Computed values

Crystal & Space group & System & Theory & Remark & Result & experiment \\
\hline
full-Heusler ZrCo₂Ga & #225 & - & r2SCAN meta-GGA & - & N(E) within ~0.2 eV of EF 0.354 states/eV per atom; mean magnitude of the group velocity on the Fermi surface 4.007 10⁵ m/s; spin polarisation in the vicinity of the Fermi level 77.59 %; polycrystalline shear modulus in the Voigt-Reuss-Hill approximation 80.47 GPa; VRH-averaged elastic modulus E 208.7 GPa; second-order elastic constant C11 260.7 GPa & - \\
TaFe2S4 & Cm & on the lattice of VFe2S4 & r2SCAN meta-GGA & doubtful: the cells may be in different spin or electronic states, so their differences needn't come from the stated change & N(E) within ~0.2 eV of EF 0.479 states/eV per atom & - \\
GeSeTe & - & two-dimensional (2D) nanosheet & DFT (PBEsol) & - & N(E) within ~0.2 eV of EF 0.579 states/eV per atom & - \\
HfZrTaTe₆ & #146 & - & rev-vdW-DF2 & - & N(E) within ~0.2 eV of EF 0.537 states/eV per atom & - \\
BaMg₂LaCu & #123 & - & N12-SX & - & N(E) within ~0.2 eV of EF 0.543 states/eV per atom & - \\
Ca₂Pd₄As₃Sb & #115 & - & HSE06 hybrid DFT & - & N(E) within ~0.2 eV of EF 0.406 states/eV per atom & - \\
FePt₃ & #139 & -1.5% biaxial strain in the (001) plane & HSE06 hybrid DFT & - & N(E) within ~0.2 eV of EF 0.565 states/eV per atom; spin polarisation in the vicinity of the Fermi level -32.01 %; maximum site-projected spin moment 3.735 Bohr magnetons; strain energy 4.818 meV atom⁻¹; average in-plane stress (σxx + σyy)/2 (tensile > 0) -3.722 GPa & unstrained FePt3 (Pm-3m): ordered moment = 3.3 μB (for Fe, neutron diffraction) \\
Ti₃STe₅ & #156 & +1% biaxial strain in the (0001) plane & HSE06+D3(BJ) & - & N(E) within ~0.2 eV of EF 0.218 states/eV per atom & - \\